DFT results

* Pt$_2$Ta (Immm), +2.4% shear, axes [100] and [010]: HSE06 density of states within about 0.2 eV of the Fermi level 0.419 states/eV per atom, mean Fermi velocity 7.414 10⁵ m/s, energy relative to the unstrained cell 4.682 meV/atom, shear stress 3.948 GPa
* Ag$_2$As$_2$CaLa (P$\bar{3}$m1): PBEsol (remark: without LO-TO splitting) highest zone-center phonon 202 cm-1
* Rb2AuCuSe2 (C2/m), -1% uniaxial strain along [001]: LDA energy relative to the unstrained cell 0.560 meV/atom, uniaxial stress, positive in tension -0.591 GPa
* calcium monoaluminate (CaAl$_2$O$_4$) (P2$_1$/m): PBEsol volume 10.3 Å³/atom [experiment: CaAl2O4 (P21/c): volume 12.73 Å³/atom (diffraction)]
* Au$_3$CaY$_2$ (P4/mmm): MS-B86bl volume 23.6 Å³/atom
* ScIr2In (Fm-3m): r²SCAN+rVV10 calculated band gap 0.00 eV
* CdCu$_2$PbSe$_2$Te$_2$ (Fmm2), under an applied pressure of 2 GPa: LDA (remark: without LO-TO splitting) highest zone-center phonon 220 cm-1
* ClCsF$_6$ (R$\bar{3}$m), under uniaxial strain of +2% in the [11$\bar{2}$0] direction: PBEsol lowest optical phonon at the zone centre (negative if imaginary) 31.20 cm⁻¹, mean electronic relative permittivity 2.317, long-wavelength refractive index (mean over directions) 1.522
* Cd$_3$MnO$_4$ (Pmmm): HSE06 formation energy -1.23 eV/atom
* Ag$_3$Ti (P6$_3$/mmc), (0001) in-plane biaxial strain of +2%, no out-of-plane cell relaxation: HSE03 (remark: doubtful) energy relative to the unstrained cell 8.975 meV/atom, mean in-plane stress, positive in tension 3.858 GPa
* LiPd2Sn (Fm-3m): HISS+SOC density of states within about 0.2 eV of the Fermi level 0.301 states/eV per atom, mean Fermi velocity 11.46 10⁵ m/s
* ZrTeH2 (R-3m): optB88-vdW formation energy -0.63 eV/atom